Calculated properties

PET-OMat-S (machine-learned potential) run on Ni2HgSi (P4/mmm, no. 123), at 4 GPa finished: volume per atom = 13 A^3/atom
HSE06@PBE run on 3R-MoSSe (R3m), -2% uniaxial strain along [11-20] finished: theoretical band-gap energy = 1.1 eV; vs experiment: MoSSe (Janus 1H monolayer, P3m1): optical gap = 1.75 eV (monolayer, 77 K, photoluminescence)
r2SCAN+D3(BJ) run on PBr3 (P63, no. 173), +1% biaxial strain in the (0001) plane finished: volume per atom = 34 A^3/atom
DFT (LDA) run on ordered Ga0.5In1.5O3 (Cm, no. 8), +0.8% biaxial strain in the (001) plane finished: electron effective mass m* = 0.16 m₀
DFT-PBEsol run on NbV2MoS6 (R3, no. 146), +1% biaxial strain in the (0001) plane finished: DOS within ~0.2 eV of E_F = 0.658 states/eV per atom, electron spin polarization in an energy window around E_F = 21.93 %, max. atomic spin moment m_s = 0.617 Bohr magnetons, E_strain = 0.623 meV per atom, mean in-plane stress (negative in compression) = 0.905 GPa
DFT (LDA) run on Sn2NbTiO6 (I4mm) finished: DOS within ~0.2 eV of E_F = 0.253 states/eV per atom
DFT-PBE run on CdHg2Te3 (C2), +3% uniaxial strain along [100], other dimensions held finished: theoretical band-gap energy = 0.8 eV
DFT-PBEsol run on Y6NiI10 (P-1, no. 2), +1.5% uniaxial strain along [001] finished: length of lattice vector a = 7.480 Å, length of lattice vector b = 9.407 Å, c-axis length = 9.579 Å, calculated density = 5.085 g/cm3, mean nearest-neighbour (NN) spacing = 2.892 Å, shortest Y–X distance (X in the first shell) = 2.632 Å; vs experiment: Y6NiI10 (P-1): a = 7.57 Å (single crystal, 293 K, single-crystal X-ray diffraction, on the paper's own axes)